DFT results

Crystal & Space group & Case & Method & Remark & Result & measured \\
\hline
Sb2S2Te & R3m & - & r2SCAN+rVV10 & - & theoretical minimum direct energy gap 0.872 eV & - \\
BaAu2InS4 & I222 & - & mBEEF & doubtful: it includes the strain energy of another functional's geometry & enthalpy of formation -0.84 eV per atom & - \\
Al4Se3O2 & C2/m & - & LDA & - & electronic density of states near the Fermi level (within about 0.2 eV) 0.205 states/eV per atom & - \\
ScTlSnBr6 & P312 & - & PBEsol & - & θD from the mean sound velocity 106.4 K & - \\
Cu2ZnGeTe4 & I-42m & +0.75% uniaxial strain along [100] & PBEsol & without LO-TO splitting & ω_max(Γ) 220 1/cm & - \\
Ca2Al2In & Immm & - & PET-MAD-S 1.6 (machine-learned potential) & - & VRH shear modulus G 23.46 GPa; isotropic Young's modulus in the Voigt–Reuss–Hill (VRH) scheme 59.57 GPa; Poisson's ratio (Hill) 0.270; longitudinal wave velocity of the polycrystalline aggregate 4.833 km/s; aggregate shear-wave velocity VS 2.715 km/s; θD from the mean sound velocity 303.7 K & - \\
BaSrSi4 & C2221 & - & r²SCAN & - & VRH shear modulus G 37.76 GPa; isotropic Young's modulus in the Voigt–Reuss–Hill (VRH) scheme 93.67 GPa; frequency of the highest optical mode at Γ in the computed cell 389.8 1/cm; ΔE_mix vs. P4332 BaSi2 and P4332 SrSi2 2.645 meV atom⁻¹; Poisson's ratio (Hill) 0.240; longitudinal wave velocity of the polycrystalline aggregate 5.373 km/s & - \\
MgCuZn2O4 & Pmm2 & - & rVV10 & - & VRH shear modulus G 23.33 GPa; isotropic Young's modulus in the Voigt–Reuss–Hill (VRH) scheme 62.08 GPa; max. atomic spin moment ms 0.605 μB; Poisson's ratio (Hill) 0.330; longitudinal wave velocity of the polycrystalline aggregate 4.543 km/s; aggregate shear-wave velocity VS 2.286 km/s & - \\
ordered Rb0.25K0.5Na0.25Br & P2/m & - & PBEsol & - & enthalpy of formation -1.79 eV per atom & - \\
ordered In0.2Ga0.8P0.4As0.6 & R3m & at 3 GPa & HSE06 & - & theoretical band gap 1.66 eV & - \\
VS2 & P63mc & - & rVV10 & without LO-TO splitting & ω_max(Γ) 413 1/cm & VS2 (P-3m1): highest zone-centre phonon = 390 cm⁻¹ (powder, 5 K, far-infrared absorption in a CsI pellet) \\
ScAl4P3Se3 & Pmm2 & - & evGW0@r2SCAN & - & theoretical band gap 1.86 eV & - \\